r2SCAN+rVV10 run on YNi4Si [Cmmm] finished: volume = 13.2 Å³/atom
PET-MAD-S 1.6+D3(BJ) (machine-learned potential) run on Ga3Al4As7 [R3m, No. 160] finished: energy of formation = -0.53 eV/atom
WC run on Be2Zn2Se3S [Cm, No. 8] (remark: doubtful: it includes the strain energy of another functional's geometry) finished: energy of formation = -0.78 eV/atom
DFT (r2SCAN) run on Al5N2PAs2 [R3m, No. 160] finished: lattice constant a = 3.615 Å, lattice constant c = 44.95 Å, density = 3.365 g/cm³, mean distance to the nearest neighbour = 2.123 Å, shortest distance from Al to its first shell of neighbours = 1.872 Å, longest distance from Al to its first shell of neighbours = 2.420 Å
DFT (r2SCAN) run on AlZrZn2 [Amm2, No. 38] finished: density of states within about 0.2 eV of the Fermi level = 0.510 states/eV per atom, mean Fermi velocity = 4.697 10⁵ m/s, Drude plasma energy (mean over directions) = 4.668 eV, resistivity times mean free path, ρλ (mean over directions) = 12.71 10⁻¹⁶ Ω m²
DFT (r2SCAN) run on CsCaScF6 [P-6] finished: static permittivity = 11.9
HSE12 run on SrGa2S2Se2 [Cccm, No. 66] finished: lowest optical phonon at the zone centre (negative if imaginary) = 52.64 cm⁻¹
DFT (r2SCAN) run on Ti3Si [Pmmn] finished: phonon-limited resistivity at 300 K = 67.9 μΩ cm
DFT-PBEsol run on YLaAl2O6 [R-3] finished: volume = 13.6 Å³/atom
DFT-PBEsol run on magnesium silicon nitride (MgSiN2) [P3m1, No. 156] (remark: without LO-TO splitting) finished: top optical phonon = 1039 cm-1; vs experiment: MgSiN2 (wurtzite-derived orthorhombic, Pna21): highest zone-centre phonon = 1026 cm⁻¹ (powder, Raman)
DFT-PBEsol run on Ca2Ag3 [Immm, No. 71] finished: lowest optical phonon at the zone centre (negative if imaginary) = 48.51 cm⁻¹, electron-phonon coupling constant λ = 0.247, electrons' mean free path at 300 K = 13.19 nm
MGGAC run on ZnTl2SnAs4 [I-42m, No. 121] (remark: doubtful: the gap is so narrow that the bands may be crossed or inverted) finished: computed band gap = 0.12 eV